With vdW-DF2, we obtain for brucite Mg(OH)2 in P-3m1 an incompressibility of 43 GPa. In the lab, Mg(OH)2 (P-3m1) shows a bulk modulus of 39.6 GPa (brucite (CdI2-type, trigonal), 300 K, synchrotron powder X-ray diffraction under pressure). With revTPSS, we obtain for titanite-type CaSi2O5 in C2/c an incompressibility of 169 GPa. In experiments on it, the bulk modulus is 178.2 GPa (single crystal, single-crystal X-ray diffraction to 5.9 GPa). Calculations on skutterudite rhodium triantimonide with r2SCAN+D4 yield an incompressibility of 101 GPa. In experiments on it, the bulk modulus is 95 GPa (skutterudite). Calculations on sodium β-alumina (NaAl<sub>11</sub>O<sub>17</sub>) in No. 194 with optB88-vdW yield an incompressibility of 155 GPa. Experiment gives it a bulk modulus of 150 GPa (beta alumina, ceramic, nominal composition). With r2SCAN+D3, we obtain for Cs2CuCl4 in Pnma an incompressibility of 16 GPa. Measurements on Cs2CuCl4 (Pnma) find a bulk modulus of 15 GPa. With DFT (r2SCAN), we obtain for 1T-titanium(IV) selenide an incompressibility of 27 GPa. Calculations on B2 YMg with DFT (PBEsol) yield an incompressibility of 42 GPa. When it is measured, the bulk modulus is 42 GPa (Voigt average from measured stiffnesses). With PBEsol, Reuss's bound at 300 K, on the crystal relaxed again in that, we obtain for HoVO4 in I41/amd an incompressibility of 138 GPa. When it is measured, the bulk modulus is 143 GPa (powder, high-pressure X-ray diffraction in argon). Calculations on CePO4 in P21/c with PBE0 yield an incompressibility of 115 GPa. When it is measured, the bulk modulus is 121 GPa (polycrystal). With B3LYP, we obtain for layered LiCoO2 in R-3m an incompressibility of 158 GPa. Experimentally, it has a bulk modulus of 149.2 GPa. With PBE0, we obtain for ilmenite (ferrous titanate) an incompressibility of 187 GPa. Measurements on FeTiO3 (R-3) find a bulk modulus of 177 GPa (ilmenite, isothermal, K' fixed at 4, high-pressure X-ray diffraction). With vdW-DF3-opt2, we obtain for inverse spinel magnesium thioindate in No. 74 an incompressibility of 70 GPa. Calculations on cadmium silicon diphosphide chalcopyrite with PET-OMAD, Reuss's bound at 300 K, on a structure that the potential relaxed and DFT didn't yield an incompressibility of 79 GPa. As measured, CdSiP2 (I-42d) has a bulk modulus of 97 GPa (chalcopyrite). With r2SCAN0, we obtain for the niobium aluminum carbide Nb<sub>4</sub>AlC<sub>3</sub> in No. 194 an incompressibility of 243 GPa. With PET-MAD, Reuss's bound at 300 K, on a structure that the potential relaxed and DFT didn't, we obtain for V2GeC in P63/mmc an incompressibility of 137 GPa. In experiments on it, the bulk modulus is 165 GPa (MAX phase). With RPA, we obtain for alpha-elemental tin (geometry optimized with r2SCAN) an incompressibility of 47 GPa. As measured, it has a bulk modulus of 43 GPa (diamond cubic (alpha)). Calculations on pyrite iron disulphide with BEEF-vdW yield an incompressibility of 141 GPa. As measured, it has a bulk modulus of 143 GPa (pyrite, 298 K, DAC XRD compression). With rVV10, we obtain for yttrium nickel borocarbide (YNi<sub>2</sub>B<sub>2</sub>C) in No. 139 an incompressibility of 177 GPa. In the lab, it shows a bulk modulus of 200 GPa (298 K, compression under pressure). Calculations on intermetallic CeSn<sub>3</sub> in No. 221 with revPBE yield an incompressibility of 55 GPa. As measured, CeSn3 (Pm-3m) has a bulk modulus of 55 GPa. Calculations on ReO3-type scandium trifluoride with DFT (PBEsol) yield an incompressibility of 96 GPa. In experiments on it, the bulk modulus is 61 GPa (290 K, neutron powder diffraction). Calculations on calcium subnitride (Ca<sub>2</sub>N) in No. 166 with MS2, Reuss's bound, as under hydrostatic pressure yield an incompressibility of 34 GPa. When Ca2N (R-3m) is measured, the bulk modulus is 45 GPa (synchrotron powder XRD in a diamond-anvil cell at room temperature). With LAK, we obtain for Bi<sub>2</sub>Ge<sub>3</sub>O<sub>9</sub> in No. 176 an incompressibility of 50 GPa. Calculations on alpha-strontium orthophosphate in No. 166 (geometry optimized with r2SCAN) with AFQMC, under hydrostatic pressure (remark: in a supercell of 13 atoms, carried to the infinite crystal by the RPA) yield an incompressibility of 99 GPa. In experiments on it, the bulk modulus is 89.5 GPa (powder, room-temperature synchrotron XRD in multianvil press to 20 GPa). With DFT (r2SCAN), we obtain for lithium fluoride (LiF) an incompressibility of 84 GPa. When LiF (Fm-3m) is measured, the bulk modulus is 67.1 GPa (rocksalt, 293 K). Calculations on the strontium indium arsenide SrIn<sub>2</sub>As<sub>2</sub> in No. 194 with SCAN yield an incompressibility of 51 GPa. Calculations on grossular garnet Ca<sub>3</sub>Al<sub>2</sub>Si<sub>3</sub>O<sub>12</sub> with DFT (r2SCAN) yield an incompressibility of 171 GPa. Measurements on Ca3Al2Si3O12 (Ia-3d) find a bulk modulus of 167.4 GPa (single crystal, single-crystal X-ray diffraction to 7.5 GPa). With DFT (r2SCAN), we obtain for LaCOB (Ca<sub>4</sub>LaO(BO<sub>3</sub>)<sub>3</sub>) in No. 8 an incompressibility of 103 GPa. With r2SCAN0, we obtain for half-Heusler ZrCoSb an incompressibility of 160 GPa. As measured, it has a bulk modulus of 135 GPa. With MS2, we obtain for galena (lead sulphide) an incompressibility of 60 GPa. In the lab, PbS (Fm-3m) shows a bulk modulus of 52.88 GPa (galena, 298 K). With DFT-LDA, we obtain for lutecium (Lu) in No. 194 an incompressibility of 55 GPa. Experiment gives it a bulk modulus of 47.6 GPa (hcp). With rVV10, we obtain for rock-salt europium(II) oxide an incompressibility of 106 GPa. As measured, it has a bulk modulus of 118 GPa (high-pressure compression). Calculations on α-niobium(IV) oxide in No. 88 with BLYP yield an incompressibility of 198 GPa. Measurements on it find a bulk modulus of 235.42 GPa (tetragonal, 296 K, adiabatic, Hill average from single-crystal constants, ultrasonic pulse).